When CdSbSe2Cl (C2/m) (at the lattice parameters of CdSbS2Cl) is calculated with SOGGA, the computed energy band gap is 1.20 eV. We ran HSE06 on Au4SnSb (P4mm) and found that its computed energy band gap is 0.00 eV. We ran MS-PBEl on ordered Hg0.2Cd0.8S0.6Se0.4 (Imm2) (at the lattice parameters of HgZn4S3Se2) and found that its computed energy band gap is 1.12 eV. When C18H10F6 (P-1) is calculated with HSE06+D3, the computed energy band gap is 2.22 eV. We ran HSE06 on CaSnCl4 (C2/m) and found that its computed energy band gap is 3.82 eV. We ran MGGAC on Hf3Zr3CoBi2 (P-62m) (under biaxial strain of -0.5% in the (0001) plane) and found that its computed energy band gap is 0.00 eV. When Al5InP2As4 (P3m1) (uniaxial [1-100] strain of +1%) is calculated with DD-r²SCANH, the computed energy band gap is 1.57 eV. We ran evGW0@r²SCAN on γ-indium monoselenide (R3m) (under biaxial strain of +1.2% in the (10-10) plane) and found that its computed energy band gap is 1.45 eV. In the lab, unstrained InSe (γ, R3m) shows a band gap of 1.25 eV (single crystal, 298 K, PL peak energy, exfoliated multilayer flake about 20 nm thick, photoluminescence). We ran rVV10 on CrFeH (Pmma) and found that its computed energy band gap is 0.00 eV. We ran LDA (VWN) on Cr3IrN (Pm-3m) and found that its computed energy band gap is 0.00 eV. When ordered In0.875Ga0.125Te0.375Se0.625 (P3m1) is calculated with r²SCAN+D3(BJ), the computed energy band gap is 0.39 eV. When Ti2Cr2N3 (I4/mmm) is calculated with PBEsol, the computed energy band gap is 0.00 eV. When Pb4SbBr5 (C2/m) is calculated with LDA, the computed energy band gap is 0.93 eV. We ran r²SCANh on Li2HgSiSe3Te (Cm) and found that its computed energy band gap is 1.85 eV. When calcium scandate (Pnma) (shear strain of +3.6% between the [100] and [010] directions) is calculated with HSE06, the computed energy band gap is 5.22 eV. When Pd5As (C2/m) is calculated with HSE06, the computed energy band gap is 0.00 eV. As measured, Pd5As (complex) has a band gap of 0 eV (a metal, no gap). When zinc-blende GaSb (F-43m) is calculated with LDA, the computed energy band gap is 0.00 eV. Experiment gives it a band gap of 0.81 eV (zincblende, 4 K). When AgGaS2 (P3m1) (+3% uniaxial strain along [11-20]) is calculated with GLLB-SC, the computed energy band gap is 1.52 eV. In the lab, unstrained AgGaS2 (I-42d) shows a band gap of 2.56 eV. When BaMg2Cd3 (P4/mmm) (at the lattice parameters of BaMg2Au3) is calculated with MVS, the computed energy band gap is 0.00 eV. When Mn3Fe2Ni2 (Imm2) (pressure: 15 GPa) is calculated with PBEsol (remark: doubtful), the computed energy band gap is 0.00 eV. We ran HSE12 on Mn3Sn (Pm-3n) (remark: not the ground state) and found that its computed energy band gap is 0.00 eV. When Mn3Sn (P63/mmc) is measured, the band gap is 0 eV (a metal, no gap). We ran LDA on KTlI2 (R-3m) (at 6 GPa) and found that its computed energy band gap is 2.61 eV. We ran PBEsol0 on Be2ZnCd2SSe4 (Cc) (58% unlike-species pairs, P1 ordering) and found that its computed energy band gap is 3.17 eV. We ran DD-RSH-CAM on AlSeF (P-1) (on the lattice of AlTeF) and found that its computed energy band gap is 4.74 eV. When Mg3SnSi2O8 (C2/m) (under biaxial strain of +1% in the (100) plane) is calculated with evGW0@PBEsol, the computed energy band gap is 4.02 eV. When CdGa4Sb4Se (Cm) is calculated with B3LYP, the computed energy band gap is 0.91 eV. We ran HSE06 on ordered Cd0.25Hg0.75S (Fmm2) and found that its computed energy band gap is 0.82 eV. We ran MGGAC on Mg4CuSe5 (Immm) and found that its computed energy band gap is 0.00 eV. We ran optB86b-vdW on ordered GeS0.5Te0.5 (R3m) (+1.5% biaxial strain parallel to (0001), zero out-of-plane strain) and found that its computed energy band gap is 0.62 eV. When Ca2BiSbO6 (C2/m) is calculated with HSE06@PBE, the computed energy band gap is 3.29 eV. When Au2HgGeS4 (Pmn21) is calculated with r2SCAN, the computed energy band gap is 1.04 eV. We ran HSE12s on VNi2S6 (C2/m) and found that its computed energy band gap is 0.00 eV.